[GGA-PBEsol] In9Sn2Bi (space group P4/mmm), neutral Sn-on-In antisite (site 2 of 4), 24-atom cell, from the pure elements: E_f = -0.05 eV
[GGA-PBEsol] C3Ga2Hf8N3 (space group P-3m1), neutral C(i), relative to the pure elements, supercell of 48 atoms: E_f = 2.04 eV
[SevenNet-0 (machine-learned potential)] FeSn2 (space group Fmmm), Ca(Sn) (site 1 of 2), 1/24 substitution: substitutional energy = -1.31 eV
[GGA-PBEsol] AlB2-type NbB2 (space group P6/mmm), Au substituting for Nb, 1 in 8: electronic density of states near the Fermi level (within about 0.4 eV) = 0.315 states/eV per atom
[HSE] F6HfMn (space group R-3), Nb(Hf), 1/4 substitution (remark: doubtful): theoretical largest eigenvalue gap in the neighborhood of the Fermi level = 2.334 eV
[DFT-LDA] La3CuO6 (space group P2/m), (110) surface, 12.6 Å film: electron affinity χ = 4.80 eV
[HISS] B4Co3Fe4Ni (space group Amm2), Ru(Fe) (site 2 of 3), 1/12 substitution (remark: doubtful: the cell isn't fully relaxed): electronic density of states near the Fermi level (within about 0.4 eV) = 0.216 states/eV per atom, spin polarization P close to the Fermi level = 0.51 %, net spin magnetization integrated over the cell = 47.75 μ_B, largest local magnetic moment (spin contribution) = 3.151 μ_B
[optB88-vdW] Hf2SSe3 (space group P2/m), Br substituting for S, 1 in 4: theoretical largest eigenvalue gap in the neighborhood of the Fermi level = 0.651 eV, theoretical occupied-unoccupied gap = 0.000 eV; vs measured: undoped Hf2SSe3 (alloy, P-3m1): band gap = 1.35 eV (300 K, optical absorption edge)